Simulation summary

formula; space group; system; lab value; method; average volume per atom [Å³/atom]
Ca3BaGe4O12; #6; ε_biax = -3.6% in the (100) plane; -; PET-OMat-S (machine-learned potential); 10.7
Ag2CeN2; P-3m1; +1.2% biaxial strain in the (0001) plane; -; r2SCAN; 15.2
TiCo4Al3; P4/mmm; +2.4% biaxial strain in the (110) plane; -; PET-OMat-S (machine-learned potential); 12.3
Al5Cu2NiIr2; #8; -; -; PET-OMAD-S (machine-learned potential); 14.1
ordered VS1.5Se0.5; #156; -; -; rev-vdW-DF2; 17.4
CuLi8; #139; ε_biax = -2% in the (100) plane; -; PBEsol; 17.0
As3N5; #15; at 15 GPa; -; PET-OMAD-S+D3(BJ) (machine-learned potential); 11.5
Si5Ge6C; #156; -; -; MS-PBEl; 20.0
Ti3Pd5; P4/mmm; -2.4% uniaxial strain along [100]; -; PET-OMat-S (machine-learned potential); 15.7
C26H10N4Se4; #2; -; -; SevenNet-0+D3(BJ) (machine-learned potential); 12.5
Pb2Au5Ca; #71; -; -; MACE-MPA-0 (machine-learned potential); 24.2
Bi3Se3O2; I4/mmm; -; -; rev-vdW-DF2; 23.0
PtCoF6; #148; -; volume = 12.46 Å³/atom (diffraction); PBEsol+U; 12.3
corundum-type V2O3; R-3c; +0.5% biaxial strain in the (11-20) plane; unstrained V2O3 (R-3c): volume = 9.91 Å³/atom (diffraction); r2SCAN; 10.1
Al3Tl2P3S3; #25; -; -; PET-OMat-S (machine-learned potential); 24.6
TiCs2ClBr5; #107; -; -; OFR2; 32.4